When BaPdCdGa (R3m) (+1% uniaxial strain along [0001]) is calculated with DFT (r2SCAN), the density of electronic states g(E) within roughly 0.2 eV on either side of the Fermi level is 0.571 states/eV per atom, the avg. Fermi velocity vF is 5.147 10⁵ m/s, the E_strain is 0.215 meV atom⁻¹ and the uniaxial stress (+ tensile, − compressive) is 0.349 GPa.
We ran DD-RSH-CAM on AuCaF5 (P-1) (biaxially strained by +0.5% in the (001) plane) and found that its computed Eg^dir is 8.924 eV.
When AuEuGe (P-6m2) is calculated with PET-OMat-S (machine-learned potential) (remark: doubtful: it relaxed to a cell whose proportions differ from the given one's by over 8%), the frequency of the lowest Γ-point optical mode (negative values denote imaginary frequencies) is 67.14 cm-1.
When HgAg2GeS3Te (Cm) ((001) plane strained biaxially by +3%, remaining dimensions unchanged) is calculated with DFT-PBEsol, the computed band-gap energy is 0.00 eV.
When BiVNbTi (I4/mmm) (biaxially strained by +1% in the (100) plane) is calculated with hybrid DFT (HSE06), the volume per atom is 18.1 Å³ per atom.
We ran DFT-PBEsol on Sn2Pt3Ti3Si (P3m1) and found that its bulk elastic modulus is 159 GPa.
We ran rSCAN on NaKTe (F-43m) and found that its volume per atom is 39.4 Å³ per atom. As measured, NaKTe (Pnma) has a volume of 33.78 Å³/atom (diffraction).
When SnHgSr (P63mc) is calculated with DFT (r2SCAN) (remark: without LO-TO splitting), the maximum zone-center phonon frequency (no LO-TO splitting) is 137 cm-1.